Calculated properties

We ran PBEsol on ordered CoGe₀.₂₅Si₀.₇₅ (R3) ((10-10)-plane biaxial strain: -2.4%) and found that its volume is 11 Å³ per atom.
We ran PBE on ditantalum nitride (P-31m) (ε_[0001] = +1.2%, uniaxial) and found that its volume is 14 Å³ per atom.
When rutile germanium dioxide (P4₂/mnm) is calculated with rigid-ion Morse (force field), the volume is 9 Å³ per atom. Experiment gives it a volume of 9.22 Å³/atom (diffraction).
We ran rigid-ion Morse (force field) on ordered Zr₀.₅Ti₀.₅O₂ (Cm) ((001)-plane biaxial strain: +3%) (remark: doubtful) and found that its volume is 14 Å³ per atom.
We ran MACE-MPA-0 (machine-learned potential) on V3Te4 (P63/m) (remark: doubtful: it relaxed to a cell whose proportions differ from the given one's by over 8%) and found that its volume is 25 Å³ per atom. Experimentally, V3Te4 (C2/m) has a volume of 22.29 Å³/atom (diffraction).
When MgCdAsCl (P-6m2) is calculated with PET-OMAD-S (machine-learned potential), the elastic constant C44 is 15.76 GPa, the Poisson's ratio (Hill average) is 0.356, the longitudinal speed of sound in a polycrystal is 4.143 km/s, the transverse speed of sound in a polycrystal is 1.959 km/s and the elastic Debye temperature is 224.4 K.
When iron carbide (Pnma) is calculated with r2SCAN, the net magnetic moment is 1.6 μB per atom. When Fe3C (Pnma) is measured, the saturation moment per atom is 1.2 μB (cementite, 291 K, average per Fe atom at 18 C).
When ordered Sn₀.₅Ge₀.₅S (P4mm) is calculated with LDA, the volume is 22 Å³ per atom.
We ran PBEsol on ordered In₀.₅Ga₀.₅As₀.₂₅Sb₀.₇₅ (Cm) and found that its formation energy is -0.1 eV per atom.
When Heusler AuAgZn₂ is calculated with BLYP, the density of states within about 0.2 eV of the Fermi level is 0.269 states/eV per atom and the mean Fermi velocity is 13.51 10⁵ m/s.
We ran GFN1-xTB (tight binding) on Ge₂Si (P3m1) (ε_[11-20] = -2%, uniaxial) and found that its volume is 23 Å³ per atom.
We ran PET-OMat-S (machine-learned potential) on TiBiSc2O6 (R3) and found that its elastic constant C44 is 49.18 GPa, its Poisson's ratio (Hill average) is 0.345, its longitudinal speed of sound in a polycrystal is 5.762 km/s, its transverse speed of sound in a polycrystal is 2.805 km/s and its elastic Debye temperature is 401.8 K.
We ran LDA on ferroelectric LiNbO3 (R3c) (at 1.5 GPa) (remark: doubtful) and found that its hole mass (harmonic mean over directions) is 1.799 m_e.
We ran PBE on ordered In₀.₅Ga₀.₅P (Aem2) and found that its volume is 24 Å³ per atom.
When GaB₂As₃ (Imm2) ((001)-plane biaxial strain: -0.5%) is calculated with HSE06@PBE, the calculated band gap is 1.1 eV.
We ran PBE+D3(BJ) on AlB₃N₄ (Imm2) (at a pressure of 1.5 GPa) (remark: doubtful) and found that its hole mass (harmonic mean over directions) is 1.108 m_e.
We ran revPBE on a two-dimensional (2D) nanosheet of HfZrNbSe₆ (in-plane ε_xx = ε_yy = -0.75%) (remark: doubtful) and found that its density of states within about 0.2 eV of the Fermi level is 0.476 states/eV per atom.
When Mo₄Te₃ (R-3m) ((0001)-plane biaxial strain: +1.6%) is calculated with WC, the density of states within about 0.2 eV of the Fermi level is 0.727 states/eV per atom.
We ran HSE06@PBE on GaBP₂ (R3m) ((0001)-plane biaxial strain: -1%) and found that its calculated smallest direct gap is 2.102 eV.
When 2H-Si₀.₅Ge₀.₅ ((0001)-plane biaxial strain: +3%) is calculated with r2SCAN (remark: doubtful: the gap is so narrow that the bands may be inverted), the hole mass (harmonic mean over directions) is 0.152 m_e.
We ran MACE-MPA-0 (machine-learned potential) on Sr₂AsVO₆ (P4/mmm) (remark: without LO-TO splitting) and found that its highest zone-center phonon frequency is 434 cm⁻¹.
When ZrTiN2 (C2/m) is calculated with r2SCAN, the volume is 11 Å³ per atom.
We ran PBE on TiTaAl₄ (Imma) and found that its lattice constant a is 3.961 Å, its lattice constant b is 3.962 Å, its lattice constant c is 24.55 Å, its density is 5.804 g/cm³ and its mean distance to the nearest neighbour is 2.727 Å.
We ran mBJ on LuScTa₂O₈ (P2) and found that its calculated band gap is 5.2 eV.
When tetragonal CaTiO3 (I4/mcm) (+1.5% uniaxial strain along [100]) is calculated with PET-MAD-S 1.6 (machine-learned potential), the energy relative to the unstrained cell is 1.936 meV/atom and the uniaxial stress, positive in tension is 3.655 GPa.
We ran PBE on LiCdAsO4 (I-4) and found that its mean electron effective mass is 0.46 electron masses.
We ran LDA on Ga₇P₆As (R3m) and found that its mean electron effective mass is 0.31 electron masses.
When ordered PtPdGe₀.₅Si₁.₅ (Pm) (ε_[001] = -3%, uniaxial) is calculated with r2SCAN, the lattice constant a is 5.677 Å, the lattice constant b is 3.624 Å, the lattice constant c is 11.79 Å, the density is 10.40 g/cm³, the mean distance to the nearest neighbour is 2.438 Å and the shortest distance from Pt to its first shell of neighbours is 2.404 Å.
When AgCuHgI₄ (P222) ((100)-plane biaxial strain: +2.4%) is calculated with PBE+D3, the energy relative to the unstrained cell is 1.744 meV/atom and the mean in-plane stress, positive in tension is 0.321 GPa.
We ran PBEsol on Ga₂AlBAs₄ (Pm) and found that its formation energy is -0.1 eV per atom.
When HfSn₃O₈ (C222) (ε_biax = -2.25% in the (001) plane, all other strains zero) is calculated with mBJ, the mean electron effective mass is 0.43 electron masses.
When ordered In₀.₅Al₀.₅N (Cm) (uniaxially strained by -2.25% along [010], zero transverse strain) is calculated with PBEsol, the energy relative to the unstrained cell is 6.009 meV/atom and the uniaxial stress, positive in tension is -6.572 GPa.